At the DFT-r2SCAN level, Al₅Co₂CuPtRu [Cm] (uniaxially strained by -3% along [010]) shows a unit cell dimension a of 12.15 angstrom, a b-axis length of 3.887 angstrom, a lattice constant c of 6.938 angstrom, a density of 7.426 g/cm^3, a mean NN distance of 2.431 angstrom and a shortest Al–neighbor distance in the first coordination shell of 2.357 angstrom.
According to r2SCAN+D3(BJ), Mo₄ReS₆Te₄ [R3m] (pressure: 1 GPa) has a unit cell dimension a of 3.289 angstrom, a lattice constant c of 96.35 angstrom, a density of 7.023 g/cm^3, a mean NN distance of 2.486 angstrom, a shortest Mo–neighbor distance in the first coordination shell of 2.406 angstrom and a largest Mo–ligand distance in the first coordination shell of 2.700 angstrom.
At the DFT-r2SCAN level, the cesium rubidium copper fluoride Cs₂RbCuF₆ [Fm3̄m] shows a unit cell dimension a of 9.118 angstrom, a density of 4.633 g/cm^3 and a mean NN distance of 2.247 angstrom.
According to DFT-PBEsol, RuCo2Ni [Cm] (at 8 GPa) has a unit cell dimension a of 8.195 angstrom, a b-axis length of 2.488 angstrom, a lattice constant c of 4.292 angstrom, a density of 10.70 g/cm^3, a mean NN distance of 2.444 angstrom and a shortest Ru–neighbor distance in the first coordination shell of 2.467 angstrom.
According to DFT-HSE06, Al₂As₂Ga₃InSb₄ [P1] (P1-ordered, unlike-pair fraction 50%) has a unit cell dimension a of 7.423 angstrom, a b-axis length of 7.411 angstrom, a lattice constant c of 7.425 angstrom, a density of 5.050 g/cm^3 and a mean NN distance of 2.545 angstrom.
At the DFT-HSE06 level, zinc selenide (ZnSe) [R3m] (+1% equibiaxial strain in (0001)) shows a unit cell dimension a of 4.068 angstrom, a lattice constant c of 39.31 angstrom, a density of 5.107 g/cm^3, a mean NN distance of 2.474 angstrom, a shortest Zn–neighbor distance in the first coordination shell of 2.471 angstrom and a largest Zn–ligand distance in the first coordination shell of 2.483 angstrom. As measured, unstrained ZnSe (F-43m) has a density of 5.27 g/cm³ (300 K).
At the DFT-r2SCAN level, Ba4BiO6 [R-3c] shows a unit cell dimension a of 10.60 angstrom, a lattice constant c of 12.97 angstrom, a density of 6.750 g/cm^3, a mean NN distance of 2.448 angstrom, a shortest O–neighbor distance in the first coordination shell of 2.282 angstrom and a largest O–ligand distance in the first coordination shell of 2.282 angstrom.
At the DFT-PBEsol level, Fe3Ir2Ni5 [P3m1] (+1.5% uniaxial strain along [0001]) shows a unit cell dimension a of 2.566 angstrom, a lattice constant c of 20.46 angstrom, a density of 12.03 g/cm^3, a mean NN distance of 2.491 angstrom, a shortest Ni–neighbor distance in the first coordination shell of 2.453 angstrom and a largest Ni–ligand distance in the first coordination shell of 2.588 angstrom.
According to DFT-PBEsol, GdY3Cu2O8 [Amm2] (+2% uniaxial strain along [010]) has a unit cell dimension a of 5.391 angstrom, a b-axis length of 5.526 angstrom, a lattice constant c of 11.58 angstrom, a density of 6.538 g/cm^3, a mean NN distance of 2.105 angstrom and a shortest O–neighbor distance in the first coordination shell of 1.929 angstrom.
At the DFT-PBEsol level, Ti3VCrN5 [R3m] (+1% biaxial strain in the (0001) plane) shows a unit cell dimension a of 2.983 angstrom, a lattice constant c of 35.16 angstrom, a density of 5.819 g/cm^3, a mean NN distance of 2.073 angstrom, a shortest Ti–neighbor distance in the first coordination shell of 2.089 angstrom and a largest Ti–ligand distance in the first coordination shell of 2.114 angstrom.
At the DFT-HSE06 level, ordered Ba₀.₅Sr₀.₅Cl₂ [P4/mmm] (+2.4% equibiaxial strain in (110)) shows a unit cell dimension a of 5.096 angstrom, a lattice constant c of 7.380 angstrom, a density of 3.180 g/cm^3, a mean NN distance of 3.117 angstrom, a shortest Ba–neighbor distance in the first coordination shell of 3.189 angstrom and a largest Ba–ligand distance in the first coordination shell of 3.189 angstrom.
According to DFT-r2SCAN, Cs4Li3AgTi2Te8 [C2] has a unit cell dimension a of 13.24 angstrom, a b-axis length of 13.40 angstrom, a lattice constant c of 8.234 angstrom, a density of 4.415 g/cm^3, a mean NN distance of 2.942 angstrom and a conventional unit cell angle β of 113.8 °.
At the DFT-r2SCAN level, the platinum boride Pt₂B [Pnnm] (pressure: 4 GPa) shows a unit cell dimension a of 4.235 angstrom, a b-axis length of 5.601 angstrom, a lattice constant c of 3.269 angstrom, a density of 17.18 g/cm^3, a mean NN distance of 2.149 angstrom and a shortest Pt–neighbor distance in the first coordination shell of 2.149 angstrom.
At the DFT-PBEsol level, Mg2HgSSe2 [Cmc21] shows a unit cell dimension a of 12.54 angstrom, a b-axis length of 7.242 angstrom, a lattice constant c of 6.823 angstrom, a density of 4.710 g/cm^3 and a mean NN distance of 2.501 angstrom.
According to rVV10, C₄₀H₆₀N₂O₆ [P1̄] (remark: doubtful) has a unit cell dimension a of 4.962 angstrom. Measurements on it find a = 5.097, b = 10.746, c = 16.604 Å (single crystal, 120 K, single-crystal X-ray diffraction, on the paper's own axes).
According to DFT-r2SCAN, the nickel vanadium oxide NiVO₄ [P2/c] has a unit cell dimension a of 4.311 angstrom, a b-axis length of 5.374 angstrom, a lattice constant c of 4.793 angstrom, a density of 5.194 g/cm^3, a mean NN distance of 1.825 angstrom and a conventional unit cell angle β of 90.90 °.